r²SCAN run on Co2Fe3Ni (P-3m1) finished: magnetic moment = 2.2 μB/atom
GGA-PBEsol run on In2LaO6Y (P3m1), at 6 GPa finished: mean atomic volume = 13 Å³/atom
DFT-LDA run on rock salt InN (Fm-3m) finished: mean atomic volume = 12 Å³/atom; vs experiment: InN (P63mc): volume 15.39 Å³/atom (diffraction)
GFN1-xTB (tight binding) run on As2Ga3P (P3m1), -2% uniaxial deformation along [1-100] finished: strain energy = 2.655 meV/atom, uniaxial stress σ (positive in tension) = -1.831 GPa
PBE+SOC run on CuGaTe2, atomically thin sheet finished: density of electronic states g(E) within roughly 0.2 eV on either side of the Fermi level = 0.612 states/eV per atom
GGA-PBE run on α-cristobalite GeO2 (P41212) finished: E − E(C2/c) = -47.75 meV/atom
GGA-PBE run on AlGaO3 (R-3) finished: energy difference ΔE with respect to the R32 ordered configuration = -3.478 meV/atom
rigid-ion Morse (force field) run on Mg3Zn2O5 (C2/m), +3% uniaxial strain along [001], other dimensions held finished: strain energy = 8.312 meV/atom, uniaxial stress σ (positive in tension) = 9.357 GPa
GGA-PBE run on RbRu2Ge2 (Fddd) finished: longest Ru bond length in the first coordination shell = 2.450 Å
GGA-PBEsol run on AuNiSn8 (C222), -0.75% uniaxial deformation along [010] (remark: doubtful) finished: strain energy = 0.371 meV/atom
GGA-PBEsol run on CrNa2O4 (Cmcm) finished: m_h* (harmonic average over directions) = 3.371 m₀
GGA-PBEsol run on In2Al2N3P (Pmm2), +0.75% biaxial strain in the (001) plane finished: density of electronic states g(E) within roughly 0.2 eV on either side of the Fermi level = 0.079 states/eV per atom, strain energy = 0.656 meV/atom, mean biaxial stress (tension positive) = 1.041 GPa
PET-OMat-S (machine-learned potential) run on AlNb (P-6m2) finished: lowest zone-center optical phonon frequency (negative if imaginary) = 204.0 cm⁻¹
MACE-MPA-0+D3(BJ) (machine-learned potential) run on Nb2O9PbSb2 (I4/mmm) finished: ΔH_f = -2.0 eV atom⁻¹
GGA-PBEsol run on GaIn2N2Sb (Imm2) finished: mean atomic volume = 19 Å³/atom
optB88-vdW run on AuCdLiSn (F-43m), lattice parameters set to LiInAuSn values finished: theoretical bandgap energy = 0.0 eV
SevenNet-0 (machine-learned potential) run on Mo2N3V (P63/mmc) finished: lowest zone-center optical phonon frequency (negative if imaginary) = 67.37 cm⁻¹
GGA-PBE run on Lu2Mn3Co4 (R-3m) finished: unit-cell parameter a = 4.890 Å, lattice constant c = 36.41 Å
GGA-PBEsol run on KTlBr2 (P-3m1) finished: theoretical bandgap energy = 3.1 eV
DFT-LDA run on MoN2Nb (P-6m2) (remark: doubtful: it includes the strain energy of another functional's geometry) finished: ΔH_f = -1.0 eV atom⁻¹
MACE-MPA-0 (machine-learned potential) run on WZ AsGa (remark: without LO-TO splitting) finished: highest phonon wavenumber at q = 0 (without LO–TO splitting) = 245 cm⁻¹; vs experiment: AsGa (P63mc): highest zone-centre phonon 267 cm⁻¹ (nanostructure, Raman scattering at room temperature)
GW (G0W0 from PBE) run on zinc blende AlP, -0.8% equibiaxial strain in (111) finished: theoretical smallest valence-to-conduction band gap at the same k-point = 4.007 eV; vs experiment: unstrained AlP (F-43m): smallest direct gap 3.62 eV (experimental value from Madelung's handbook)
HSE06@PBE run on 3C-SiC (F-43m), +1% biaxial strain in the (111) plane, other dimensions held finished: theoretical smallest valence-to-conduction band gap at the same k-point = 5.674 eV; vs experiment: unstrained SiC (3C, F-43m): smallest direct gap 6.0 eV (298 K)
LDA+U run on HfO8Ti3 (C2/m) finished: theoretical bandgap energy = 1.9 eV